Computed values

Mg$_{3}$Ba$_{2}$Ge (No. 166) / SCAN+rVV10 / DOS within ~0.2 eV of E$_{F}$: 0.662 states/eV per atom
AuYP$_{2}$ (No. 119), at the lattice parameters of YNiP$_{2}$ / r2SCAN+rVV10 / DOS within ~0.2 eV of E$_{F}$: 0.184 states/eV per atom / average Fermi velocity: 6.566 10⁵ m/s
FeSc$_{3}$O (No. 221), -1.5% biaxial strain parallel to (111) / SOGGA11 / DOS within ~0.2 eV of E$_{F}$: 1.175 states/eV per atom / spin polarization near E$_{F}$: 19.08 % / largest local spin magnetic moment μ$_{spin}$: 2.083 Bohr magnetons / E$_{strained}$ − E$_{unstrained}$: 5.587 meV/atom / ⟨σ$_{∥}$⟩ (tension positive): -3.036 GPa
rock-salt HfN (Fm-3m), +2% biaxial strain in the (111) plane, other dimensions held / r2SCAN / DOS within ~0.2 eV of E$_{F}$: 0.306 states/eV per atom / average Fermi velocity: 10.72 10⁵ m/s / direction-averaged Drude plasma frequency: 8.992 eV / ħω_p,ab: 9.014 eV / free-carrier plasma energy in the c direction: 8.948 eV / direction-averaged resistivity scaling figure of merit (ρ$_{0λ}$): 6.888 10⁻¹⁶ Ω m² [expt.: HfN (Fm-3m): plasma energy 8.09 eV (film, 295 K, Drude-Lorentz fit to published optical spectra)]
Cu$_{2}$BaAs$_{2}$ (No. 123), at the lattice parameters of BaPd$_{2}$As$_{2}$ / PBEsol / DOS within ~0.2 eV of E$_{F}$: 0.389 states/eV per atom / direction-averaged Drude plasma frequency: 4.976 eV / ħω_p,ab: 4.090 eV / free-carrier plasma energy in the c direction: 6.389 eV / direction-averaged resistivity scaling figure of merit (ρ$_{0λ}$): 16.08 10⁻¹⁶ Ω m² / resistivity–mean free path product in the basal plane: 19.40 10⁻¹⁶ Ω m²
Ni$_{2}$LuSi$_{2}$ (No. 139), [100] axis strained uniaxially by +2% / r2SCAN+rVV10 / DOS within ~0.2 eV of E$_{F}$: 0.556 states/eV per atom / E$_{strained}$ − E$_{unstrained}$: 3.515 meV/atom / tension-positive uniaxial stress: 4.012 GPa
barium pernitride (No. 139) / r2SCAN+rVV10 / DOS within ~0.2 eV of E$_{F}$: 0.563 states/eV per atom / average Fermi velocity: 5.399 10⁵ m/s
SnCuAgTi (No. 216), at the lattice parameters of TiRhCuSn / PBEsol (remark: doubtful) / DOS within ~0.2 eV of E$_{F}$: 0.918 states/eV per atom / average Fermi velocity: 2.424 10⁵ m/s / largest local spin magnetic moment μ$_{spin}$: 0.000 Bohr magnetons
Hf$_{2}$SSe$_{2}$Te (No. 156), [11$\bar{2}$0] axis strained uniaxially by -0.75% / rVV10 / DOS within ~0.2 eV of E$_{F}$: 0.230 states/eV per atom / E$_{strained}$ − E$_{unstrained}$: 0.388 meV/atom / tension-positive uniaxial stress: -0.662 GPa
GaMg$_{2}$Ge (No. 38) / SCAN / DOS within ~0.2 eV of E$_{F}$: 0.183 states/eV per atom / average Fermi velocity: 9.064 10⁵ m/s
Al$_{3}$CuAu$_{2}$Y$_{3}$ (No. 189) / PBEsol / DOS within ~0.2 eV of E$_{F}$: 0.438 states/eV per atom / polycrystalline shear modulus in the Voigt-Reuss-Hill approximation: 48.35 GPa / E$_{Hill}$: 124.8 GPa / single-crystal elastic constant C11: 153.0 GPa / single-crystal elastic constant C12: 60.09 GPa / single-crystal elastic constant C13: 84.55 GPa
Mo$_{3}$Nb$_{2}$W (No. 123) / WC / DOS within ~0.2 eV of E$_{F}$: 0.533 states/eV per atom
Ti3Ru (Immm) / PBEsol / DOS within ~0.2 eV of E$_{F}$: 1.099 states/eV per atom / average Fermi velocity: 2.734 10⁵ m/s / polycrystalline shear modulus in the Voigt-Reuss-Hill approximation: 77.91 GPa / E$_{Hill}$: 200.8 GPa / polycrystalline Poisson's ratio ν (Hill average): 0.289 / polycrystalline longitudinal sound velocity: 6.268 km s⁻¹
AuCaBa$_{2}$ (No. 38) / r2SCAN / DOS within ~0.2 eV of E$_{F}$: 1.012 states/eV per atom / average Fermi velocity: 2.664 10⁵ m/s / direction-averaged Drude plasma frequency: 2.445 eV / direction-averaged resistivity scaling figure of merit (ρ$_{0λ}$): 26.58 10⁻¹⁶ Ω m²
Ga$_{2}$FeO$_{4}$ (No. 164) / vdW-DF2 / DOS within ~0.2 eV of E$_{F}$: 0.342 states/eV per atom / spin polarization near E$_{F}$: -86.58 % / largest local spin magnetic moment μ$_{spin}$: 3.722 Bohr magnetons
GaLaAlCa (No. 216), at the lattice parameters of CaMgLaGa / PBEsol / DOS within ~0.2 eV of E$_{F}$: 0.781 states/eV per atom / average Fermi velocity: 4.489 10⁵ m/s / direction-averaged Drude plasma frequency: 4.413 eV / direction-averaged resistivity scaling figure of merit (ρ$_{0λ}$): 13.25 10⁻¹⁶ Ω m²